Calculated properties

DFT (r2SCAN) run on HfSeTe, sheet, +1.5% biaxial strain in its plane finished: calculated smallest direct gap = 1.095 eV
PBE+D3 run on tetragonal LiInO₂, biaxially strained by -2.4% in the (001) plane finished: calculated smallest direct gap = 2.303 eV
revPBE run on trirutile MgTa₂O₆, 4 GPa finished: calculated smallest direct gap = 3.021 eV [observed: MgTa2O6 (P42/mnm): optical gap = 4.28 eV (at an unstated temperature, from the absorption edge in transmission, on a single crystal)]
HSE06@PBE run on MgZn2O3 (P3m1), +1.5% biaxial strain in the (0001) plane finished: calculated smallest direct gap = 2.896 eV [observed: MgZn2O3 (alloy, P63mc): band gap = 3.99 eV (film, optical transmission)]
PBEsol0 run on ordered Cd₀.₂₅Zn₀.₇₅S (P3m1), [0001] axis strained uniaxially by +1.6% finished: calculated smallest direct gap = 3.078 eV [observed: Cd0.25Zn0.75S (alloy, P63mc): band gap = 3.2 eV (film, optical absorption)]
LDA+SOC run on Sn₂PbS₃ (P3̄m1) finished: calculated smallest direct gap = 0.179 eV
r2SCANh run on CuZn2GaS4 (I-42m), +1.5% uniaxial strain along [001], other dimensions held finished: calculated smallest direct gap = 2.478 eV
RPBE run on Sc₂InN₃ (C2/m) finished: calculated smallest direct gap = 0.865 eV